GGA-PBEsol gives CdBaSb2 [I4/mmm, #139] ((001) plane strained biaxially by -4.5%) a strain normal to the (001) plane of 4.439 %.

HSE06@PBE gives ordered Mg0.5Zn0.5Se [R3m, #160] a computed band gap of 2.64 eV.

r2SCAN meta-GGA gives Zn2Cd4S3Se3 [P3m1, #156] a volume of 25.1 Å³ per atom.

r2SCAN meta-GGA predicts that Ru2P [P-62m] has a density of states within about 0.2 eV of the Fermi level of 0.791 states/eV per atom.

vdW-DF-cx gives tetragonal LaC2 a density of states within about 0.2 eV of the Fermi level of 0.321 states/eV per atom and a mean Fermi velocity of 7.654 10⁵ m/s.

GGA-PBEsol gives GaIn2P3 [Cm, #8] (using the In2GaAs3 cell parameters) (remark: doubtful: the gap is so narrow that the bands may be crossed or inverted) a computed smallest direct gap of 0.120 eV.

PET-OMAD-S (machine-learned potential) predicts that PdPtGe2 [Pmc21, #26] has a bulk modulus of 145 GPa.

rev-vdW-DF2 predicts that InGaSe2 [R3m] (+3% uniaxial strain along [1-100]) has a volume of 27.6 Å³ per atom.

GGA-PBE predicts that defect chalcopyrite In2ZnSe4 has a volume of 28.4 Å³ per atom. In the lab, it shows a volume of 26.60 Å³/atom (diffraction).

PBE0 gives ScGe2SbTe5 [P3m1, #156] a computed smallest direct gap of 1.306 eV.

GGA-PBEsol gives a sheet of VSnSe4 (-1% uniaxial strain along a shortest lattice vector) a magnetic moment of 0.05 μB per atom.

GGA-PBE gives Hg [P6/mmm, #191] (-0.8% [0001] uniaxial strain) an energy relative to the unstrained cell of 0.179 meV/atom and a uniaxial stress, positive in tension of -0.171 GPa.